Computed values

In2NP (P3m1)
functional: PET-OMAD-S (machine-learned potential)
average volume per atom: 20 A^3/atom

CrFeO3 (R32)
functional: revPBE
average volume per atom: 10 A^3/atom

Hf2NSe (Pmm2)
functional: MACE-MPA-0 (machine-learned potential)
average volume per atom: 16 A^3/atom

NbTiN2 (P-6m2)
functional: PET-OMat-S (machine-learned potential)
average volume per atom: 10 A^3/atom

LiCu2 (P-3m1)
functional: PET-OMat-S (machine-learned potential)
average volume per atom: 12 A^3/atom

alpha-Bi2SeO5 (Aem2), +1% uniaxial strain along [001]
functional: PBE+D3(BJ)
average volume per atom: 16 A^3/atom
expt.: unstrained Bi2SeO5 (Aem2): volume = 15.91 Å³/atom (293 K, diffraction)

K2Zn6O7 (P42/mnm), -1.5% biaxial strain in the (100) plane
functional: r²SCAN
average volume per atom: 13 A^3/atom
expt.: unstrained K2Zn6O7 (P42nm): volume = 13.20 Å³/atom (diffraction)

In3GaN3As (Pm), uniaxial [100] strain of -1.2%
functional: PET-MAD-S 1.6 (machine-learned potential)
average volume per atom: 17 A^3/atom

CoInSn2 (P-6m2)
functional: LDA
average volume per atom: 21 A^3/atom

ordered Sn0.125Si0.875C (R3m)
functional: r²SCAN
average volume per atom: 11 A^3/atom

ordered Si0.5Sn0.5 (P3m1), biaxially strained by -2% in the (11-20) plane
functional: GGA-PBE
average volume per atom: 27 A^3/atom

LaLuCO (R3m), uniaxial [0001] strain of +3%
functional: GGA-PBEsol
average volume per atom: 16 A^3/atom

TiReSe4 (P-6m2)
functional: PBE+D3(BJ)
average volume per atom: 20 A^3/atom

HfAlC2 (P4/mmm)
functional: r²SCAN
average volume per atom: 11 A^3/atom

ordered Ge0.25Si0.75O2 (P3)
functional: rigid-ion Morse (force field)
average volume per atom: 18 A^3/atom

Au10InBi (C2), -1% biaxial strain in the (100) plane
functional: PET-OMat-S (machine-learned potential)
average volume per atom: 19 A^3/atom